Computed values

| compound | space group | system | measured | theory | remark | result |
|---|---|---|---|---|---|---|
| TiSnTe4 | Imma | - | - | LDA | - | V/N 29.2 Å³/atom |
| LaNO2Zr | #51 | - | LaNO2Zr (Pnma): band gap = 2.8 eV | PBE | - | calculated E_g 1.24 eV |
| KNaO8I2 | R-3m | - | - | PBEsol | doubtful | calculated smallest direct gap 2.200 eV |
| RuAl2Co | Fm-3m | at 15 GPa | - | PBEsol | - | cell parameter a 5.689 Å; ρ 7.717 g/cm^3; average distance from each atom to its closest neighbor 2.464 Å; minimum first-shell distance around Al 2.464 Å; distance from aluminum to the furthest atom in its first coordination sphere 2.464 Å; volumetric change -6.207 % |
| MnO6Sb2V | #15 | - | - | PBE+U | - | cell parameter a 9.405 Å; b 5.950 Å; unit cell dimension c 10.21 Å; conventional unit cell angle β 106.4 degrees |
| YSc2N3 | C2/m | +1.5% biaxial strain in the (001) plane, other dimensions held | - | r2SCAN | - | softest optical mode frequency at q = 0 (negative if unstable) 139.1 1/cm |
| AuAsP2O7 | C2 | on the lattice of AuSbP2O7 | - | r2SCAN | - | calculated E_g 2.34 eV |
| FeNiB2 | Pmn21 | - | - | revTPSS | doubtful: it includes the strain energy of another functional's geometry | ΔE_f -0.39 eV per atom |